First-principles data

Crystal & Space group & Case & Theory & Remark & Result & measured \\
\hline
Ba2ZnAl & R3m & (11-20) surface, 8.9 Å film & BEEF-vdW & - & work function Φ 2.83 eV & - \\
YScAuAg & F4̄3m, cubic & (110) facet, 4.9 Å thin film & PET-MAD-S 1.6 (machine-learned potential) & - & surface energy 1.04 J m⁻² & - \\
MgZrPtPd & F4̄3m, cubic & neutral antisite Pd on the Pt sublattice (PdPt), supercell size: 32 atoms, reference: pure elements & optB86b-vdW & doubtful: it includes the strain energy of another functional's geometry & formation energy 0.66 eV & - \\
TaW₂MoP₄ & P3m1, trigonal & Sb atom occupying a P lattice site (SbP) (next to 3 Mo and 3 W), 1/16 substitution & r²SCAN+D3(BJ)-ATM & - & energy of substitution 3.00 eV & - \\
Pd₅Al₂ & C2/c, monoclinic & (001) facet, 10.7 Å thin film & HSE & - & electronic density of states near the Fermi level (within about 0.2 eV) 0.317 states/eV per atom & - \\
AuAg₂S₂ & I4/mmm, tetragonal & N atom occupying a S lattice site (NS), 1/10 substitution & LDA & doubtful: it includes the strain energy of another functional's geometry & energy of substitution 2.26 eV & - \\
BaCu₂Si & Pmmn, orthorhombic & - & GGA-PBEsol & - & electronic density of states near the Fermi level (within about 0.2 eV) 0.407 states/eV per atom; Hill-averaged shear modulus G_H 26.46 GPa; Young's modulus (Voigt–Reuss–Hill average) 69.51 GPa; ν_H 0.313; polycrystalline longitudinal sound velocity 4.048 km/s; shear sound speed (polycrystalline) 2.110 km/s & - \\
Ti₃Cu₂Al & P4/mmm, tetragonal & neutral Al-site vacancy (VAl), supercell size: 24 atoms & LDA & - & electronic density of states near the Fermi level (within about 0.4 eV) 1.234 states/eV per atom & - \\
Ba₂LaTaO₆ & C2/m, monoclinic & Mo atom occupying a Ta lattice site (MoTa), 1/4 substitution & DD-RSH-CAM & doubtful & calculated largest spacing between adjacent energy levels near the Fermi level 3.414 eV & - \\
InAl₂NAs₂ & - & (11-20) film, ca. 8 Å thick, in the ordered crystal's own setting, outermost As sites occupied by Sb & HISS & - & calculated E_g (direct) 2.007 eV & - \\
HfRuPdGa & I-4m2 & neutral Ga vacancy, 32-atom cell, from the pure elements & r²SCAN+SOC & doubtful: it includes the strain energy of another functional's geometry & formation energy 2.81 eV & - \\
ZrS₂ (zirconium disulfide) & R3̄m, rhombohedral & - & HISS & - & calculated bandgap energy 2.11 eV & ZrS2 (1T octahedral layered, P-3m1): band gap 1.68 eV \\
CaCuSn & Pnma & Pb substituting for Sn, 1 in 8 & LDA & doubtful: it includes the strain energy of another functional's geometry & energy of substitution 0.49 eV & - \\
W3MoS8 & P-6m2 & neutral S-on-Mo antisite, 48-atom cell & r²SCAN+D3(BJ) & - & average displacement of first-nearest-neighbor atoms away from the defect site 0.025 Å; max. displacement of host atoms 0.057 Å & - \\
Ta2WMn & Pmma & - & TPSS & doubtful: it includes the strain energy of another functional's geometry & formation energy from the elements -0.14 eV per atom & - \\
RuCo4Al5 & P4/mmm & (101) surface, 11.2 Å film & r²SCAN & doubtful & net magnetic moment μ 0.26 μ_B/atom & - \\
Sr2IrCoSi2 & P-4m2 & Pt substituting for Ir, 1 in 4 & r²SCAN & - & a-axis length 3.980 Å; cell length c 9.056 Å; ⟨d⟩ from the doped site to its 4 NNs 2.368 Å; relative change in volume per atom 0.073 % & - \\
NbCo2Ni2Ag & Imm2 & - & LDA & doubtful & Hill-averaged shear modulus G_H 112.5 GPa; Young's modulus (Voigt–Reuss–Hill average) 293.1 GPa; highest phonon frequency at q = 0 for the cell used in the calculation 412.5 cm⁻¹; mixing energy relative to NbCo₄Ag and NbNi₄Ag in the F4̄3m structure 9.575 meV/atom; ν_H 0.303; polycrystalline longitudinal sound velocity 6.241 km/s & - \\
Ba₂CuAuAs₂ & C2/m, monoclinic & - & GAM & doubtful: it includes the strain energy of another functional's geometry & formation energy from the elements -0.50 eV per atom & - \\
BaBrI & P6̄2m, hexagonal & - & HSE & - & hole effective mass (harmonic mean over directions) 0.870 m_0 & - \\
In₅Ga₃As₈ & Pm, monoclinic & neutral As-site vacancy (VAs) (site 5 of 8), supercell size: 32 atoms, reference: pure elements & r²SCAN+D3(BJ)-ATM & - & formation energy 2.86 eV & - \\
NiAgCu5 & R3m & - & GGA-PBEsol & - & calculated bandgap energy 0.00 eV & - \\
Zr₆CI₁₂ & R3̄, rhombohedral & Te atom occupying an I lattice site (TeI) (3-fold site), 1/24 substitution & MACE-MPA-0 (machine-learned potential) & - & energy of substitution 0.57 eV & - \\
HfNbMn2 & P4/mmm & - & MACE-MPA-0 (machine-learned potential) & - & minimum optical phonon frequency ω_min at the Γ point (imaginary modes negative) 100.2 cm⁻¹ & - \\
Au₃In & Pm3̄m, cubic & neutral antisite In on the Au sublattice (InAu), 32-atom simulation cell, Au-rich chemical potentials & r²SCAN & - & formation energy 0.59 eV & - \\
Ti₃TaC₂ & R3̄m, rhombohedral & neutral interstitial Xe atom (Xeᵢ), supercell size: 24 atoms, reference: pure elements & TPSS & doubtful: it includes the strain energy of another functional's geometry & formation energy 9.12 eV & - \\
Li4SeO5 & C2/c & V substituting for Se, 1 in 4 & PBEsol+U & - & M_tot per cell 1 μB & - \\
KAsF₆ (potassium hexafluoroarsenate) & C2/m, monoclinic & (001) facet, 8.4 Å thin film & HSE12 & - & ionization potential 12.17 eV & - \\
HfZrFe₄ & F4̄3m, cubic & Ru atom occupying a Fe lattice site (RuFe), 1/16 substitution & LDA & - & electronic density of states near the Fermi level (within about 0.4 eV) 1.171 states/eV per atom; near-E_F spin polarization -17.52 %; M_tot per cell 19.83 μB; maximum spin magnetic moment on a single atom 1.497 μB & - \\
Mg₃Cd₂Zn₂O₇ & Cm, monoclinic & Al atom occupying a Mg lattice site (AlMg) (site 3 of 3), 1/9 substitution & r²SCAN & - & a-axis length 10.95 Å; unit-cell parameter b 3.300 Å; cell length c 10.04 Å; ⟨d⟩ from the doped site to its 4 NNs 1.801 Å; relative change in volume per atom -0.328 % & - \\
FeSb₂ (iron diantimonide) & Pnnm, orthorhombic & (001) facet, 4.7 Å thin film & GGA-PBEsol & - & average distance from each atom to its closest neighbor 2.412 Å; geometric slab thickness excluding atomic radii 3.007 Å; shortest interatomic distance 2.248 Å & - \\
FeCoPtNi & I4̄m2, tetragonal & (100) facet, 5.5 Å thin film & PBEsol+DMFT & - & calculated bandgap energy 0.00 eV & - \\